Simulation summary

When bulk ZnS (4H, P63mc) is measured, the band gap is 3.85 eV. Within PBEsol+D3, the (10-10) surface of 4H-ZnS (space group P63mc) (10.0 Å film) is found to have a computed band gap of 2.13 eV. When Zn3WN4 (Pmn21) is measured, the band gap is 4.0 eV (powder, diffuse reflectance). Within rev-vdW-DF2, Zn3WN4 (zinc tungsten nitride) (space group Pmn21, orthorhombic) is found to have a computed band gap of 2.44 eV. A sheet of WMoO6 (space group Pmc21) (1 layer) was studied in optB86b-vdW, where its computed band gap equals 1.19 eV. In the lab, bulk AuIn2 (Fm-3m) shows a band gap of 0 eV (a metal, no gap). Within r2SCAN, the (111) facet of fluorite-type AuIn2 (15.1 Å film) is found to have a computed band gap of 0.00 eV. Within PBE, Sb2AsPO10 (space group C2, monoclinic) is found to have a computed band gap of 2.24 eV. Within optB86b-vdW, intermetallic TaMo (space group Pm-3m, cubic) is found to have a computed band gap of 0.00 eV. Within PBEsol, the (010) facet of Nb2AsP (space group Imm2, orthorhombic) (3.4 Å film) (remark: doubtful: the gap is so narrow that the bands may be crossed or inverted) is found to have a computed band gap of 0.06 eV. YInScAlN4 (space group P2/m, monoclinic) was studied in PW91, where its computed band gap equals 1.54 eV. In the lab, HfTiO4 (orthorhombic, Pbcn) shows an optical gap of 3.42 eV (nanostructure, nanocrystalline sputtered film, allowed indirect transition, optical transmission). The (100) surface of HfTiO4 (space group I-4m2) (3.9 Å film) was studied in PBEsol, where its computed band gap equals 3.69 eV. Within PW91, a freestanding sheet of MoNbS4 (molybdenum niobium sulfide) is found to have a computed band gap of 0.00 eV. As measured, bulk NaAlSi (P4/nmm) has a band gap of 0 eV (a metal, no gap). Within PBE+D3(BJ), the (100) facet of NaAlSi (sodium aluminum silicide) (space group P4/nmm, tetragonal) (16.4 Å film) is found to have a computed band gap of 0.00 eV. Within HSE06@PBE, Mg2ZnS3 (magnesium zinc sulfide) (space group P-3m1, trigonal) is found to have a computed band gap of 2.66 eV. A sheet of GeSb2Te4 was studied in PW91, where its computed band gap equals 0.80 eV. Zn4SSe3 (space group R3m) was studied in r2SCANh, where its computed band gap equals 2.60 eV. A freestanding sheet of PbSnI4 (lead tin iodide) (space group P2/m, monoclinic) (2 layers) was studied in HSE06@PBE, where its computed band gap equals 2.76 eV. BaZnF4 (barium zinc fluoride) (space group Cmc21, orthorhombic) was studied in B3LYP, where its computed band gap equals 7.33 eV. Within HSE06, the (11-20) facet of ScCu2GaO4 (scandium copper gallium oxide) (space group P-3m1, trigonal) (4.6 Å film) is found to have a computed band gap of 2.14 eV. Within MS2, the (11-20) facet of Si2CGe (space group P3m1, trigonal) (6.8 Å film) is found to have a computed band gap of 0.28 eV. Measurements on bulk AuGa2 (CaF2 type, Fm-3m) find a band gap of 0 eV (a metal, no gap). Within PBE, the (110) surface of AuGa2 (space group Fm-3m) (11.0 Å film) is found to have a computed band gap of 0.00 eV. Within PBE, the (110) facet of TiSnS4 (titanium tin sulfide) (space group Imma, orthorhombic) (7.6 Å film) is found to have a computed band gap of 0.62 eV. Within HSE06@PBE, a sheet of SnPtS4 (space group P2/m) (2 layers) is found to have a computed band gap of 2.07 eV. The (100) facet of intermetallic Be3Ni (space group I4/mmm, tetragonal) (7.8 Å film) was studied in PBEsol, where its computed band gap equals 0.00 eV. Within PBE, the (111) facet of simple cubic Ge (6.2 Å film) is found to have a computed band gap of 0.00 eV. The (11-20) facet of ZnSiAsSb (space group R3m, rhombohedral) (4.1 Å film) was studied in PBEsol, where its computed band gap equals 0.91 eV. When Si0.5Ge0.5 (alloy, amorphous) is measured, the optical gap is 1.43 eV (film, hydrogenated a-Si,Ge:H, about 50 at.% Ge, magnetron sputtered, Tauc plot). The (110) surface of zinc-blende SiGe (space group F-43m) (4.0 Å film, hydrogen-capped) was studied in HSE06@PBE, where its computed band gap equals 2.84 eV. The (100) facet of CaBe2Ge2 (calcium beryllium germanide) (space group P4/nmm, tetragonal) (6.0 Å film) was studied in PBEsol+D3, where its computed band gap equals 0.00 eV. Within r2SCAN, Ca2WSeO8 (space group I-4, tetragonal) is found to have a computed band gap of 4.43 eV. In the lab, bulk CuInSe2 (chalcopyrite, I-42d) shows a band gap of 1.04 eV (single crystal, 300 K, spectroscopic ellipsometry). The (11-20) facet of CuInSe2 (copper indium selenide) (space group R3m, rhombohedral) (8.3 Å film) was studied in PBE, where its computed band gap equals 0.27 eV. The (010) facet of Li2TaNbO6 (lithium tantalum niobium oxide) (space group Amm2, orthorhombic) (13.3 Å film) was studied in HSE06@PBE, where its computed band gap equals 5.31 eV. When SiO2 (phase not stated) is measured, the band gap is 9.0 eV (indirect). SiO2 (space group C2221) was studied in GLLB-SC, where its computed band gap equals 10.09 eV. Experimentally, WSSe (P3m1) has an optical gap of 1.84 eV (film, 1 layer, photoluminescence band centre). Within PBE+SOC, a freestanding sheet of WSSe (space group P3m1, trigonal) (1 layer) is found to have a computed band gap of 1.43 eV. Within LDA, PdNiSi (palladium nickel silicide) (space group P-62m, hexagonal) is found to have a computed band gap of 0.00 eV.